DFT results

r²SCAN gives vanadium oxydifluoride (VOF2) (Cc, no. 9) (bands: r2scan) a frontier d-band width W of 0.90 eV, a largest hopping integral in the frontier d bands of 0.110 eV and a frontier d-level spread of 0.00 eV.

r²SCAN predicts that Mn5Co3 (P4/mmm, no. 123) has a mass density of 7.65 g/cm3, an energy above the convex hull of competing phases of 27 meV per atom, a cohesive energy (E_coh) of 3.98 eV atom⁻¹ and a Fermi-level density of states of 0.55 per eV per atom.

r²SCAN gives Mn3Co4Al (Im-3m, no. 229) a total magnetic moment per atom of 1.51 μB/atom.

r²SCAN predicts that Pt5ZnGa2 (Cmmm, no. 65) has a formation energy of -0.59 eV atom⁻¹.

r²SCAN gives LaThN2 (R-3m, no. 166) a bulk modulus B of 155 GPa.

r²SCAN predicts that V5Ge2B (I4/mcm, no. 140) has a calculated energy gap of 0.00 eV.

r2SCAN+rVV10 predicts that a (11-20) slab of Hg3Te2S (P3m1, no. 156) has a γ_surf of 0.22 J m⁻².

r²SCAN gives half-Heusler ZrPtPb a bulk modulus B of 134 GPa.

r²SCAN gives a (1 0 3) slab of FeCo3Ni3 (I4mm, no. 107) a γ_surf of 2.55 J m⁻².

HSE predicts that Rb3ScCl6 (Fm-3m) has a calculated energy gap of 5.73 eV.

r²SCAN gives MnRu3Si8 (P4/mmm, no. 123) a bulk modulus B of 188 GPa.

r²SCAN gives CuHgTe2 (I-42d, no. 122) a modulus of elasticity in shear of 11 GPa and a modulus of elasticity of 32 GPa.

r²SCAN predicts that Lu3Ni6Si2 (Im-3m, no. 229) has a mean atomic volume of 14.4 Å^3/atom.

r2SCAN+DMFT at 600 K with a fixed double counting, paramagnetic gives Fe3Rh4Ge (P4/mmm, no. 123) a DMFT-calculated electronic gap of the paramagnet of 0.0 eV, an instantaneous local moment (DFT+DMFT) of 2.933 μB and a long-lived local magnetic moment (DMFT) of 2.74 μB.

diffusion Monte Carlo on cohesion (with LDA's fixed nodes, against r2SCAN) gives orthorhombic cesium calcium iodide a ΔE_coh (DMC − DFT) of 0.07 eV atom⁻¹.

r²SCAN gives Ta2NbC2 (C2/c) a mass density of 12.27 g/cm3, an energy above the convex hull of competing phases of 52 meV per atom, a cohesive energy (E_coh) of 8.17 eV atom⁻¹ and a Fermi-level density of states of 0.33 per eV per atom.

r²SCAN predicts that 24R-silicon carbide (R3m, no. 160) has a modulus of elasticity in shear of 203 GPa and a modulus of elasticity of 469 GPa. As measured, SiC (phase not stated) has a shear modulus of 187 GPa (ceramic) and a Young's modulus of 400 GPa (fibre).

r²SCAN gives Ca5TeS4 (I4/mmm, no. 139) a total magnetic moment per atom of 0.00 μB/atom.

r2SCAN+rVV10 gives a (2 1 0) slab of Cd4Te3Se (Pmn2_1, no. 31) a γ_surf of 0.35 J m⁻².

r²SCAN gives Ag2HgSiTe4 (I-42m) a modulus of elasticity in shear of 14 GPa and a modulus of elasticity of 39 GPa.

r²SCAN predicts that Ag2CuAsS4 (I-42m, no. 121) has a mean atomic volume of 21.0 Å^3/atom.

r²SCAN gives Gd3RuO7 (Cmc2_1, no. 36) a mass density of 7.84 g/cm3, an energy above the convex hull of competing phases of -9 meV per atom and a cohesive energy (E_coh) of 6.44 eV atom⁻¹.

AFQMC on cohesion (against r2SCAN+rVV10) gives CsLi2Sb (Pmmn, no. 59) a change in cohesive energy on going from DFT to auxiliary-field QMC of 0.01 eV atom⁻¹.

r²SCAN gives TiVGaN (P-3m1, no. 164) a formation energy of -1.09 eV atom⁻¹.

HSE predicts that Sm4Si2O7S3 (I4_1/amd, no. 141) (remark: 4f levels left out) has a calculated smallest valence-to-conduction band separation at the same k-point of 3.61 eV.

r2SCANh gives YVO3 (Pnma) a calculated smallest valence-to-conduction band separation at the same k-point of 1.71 eV, a mass density of 5.58 g/cm3 and an energy above the convex hull of competing phases of -51 meV per atom. In the lab, it shows a band gap of 1.6 eV (orthorhombic distorted perovskite, single crystal, spectroscopic ellipsometry).

r2SCAN+rVV10 gives ZnGa2GeN4 (I-42m) a mean atomic volume of 11.3 Å^3/atom.

r²SCAN predicts that a (10-11) slab of SrBi2O6 (P-31m, no. 162) has a γ_surf of 0.78 J m⁻².

r²SCAN predicts that Ti5GeSi2 (Cmcm, no. 63) has a total magnetic moment per atom of 0.00 μB/atom.

r2SCAN+rVV10 predicts that Sr2TeF2 (I4/mmm) has a formation energy of -3.38 eV atom⁻¹.

r²SCAN gives TiIrSb (P4/nmm, no. 129) a mean atomic volume of 17.8 Å^3/atom.

HSE06 with spin-orbit coupling gives Te2Se (P6_3mc, no. 186) a SOC-induced band gap narrowing (HSE06) of 0.54 eV and a HSE06 band gap without SOC of 0.54 eV.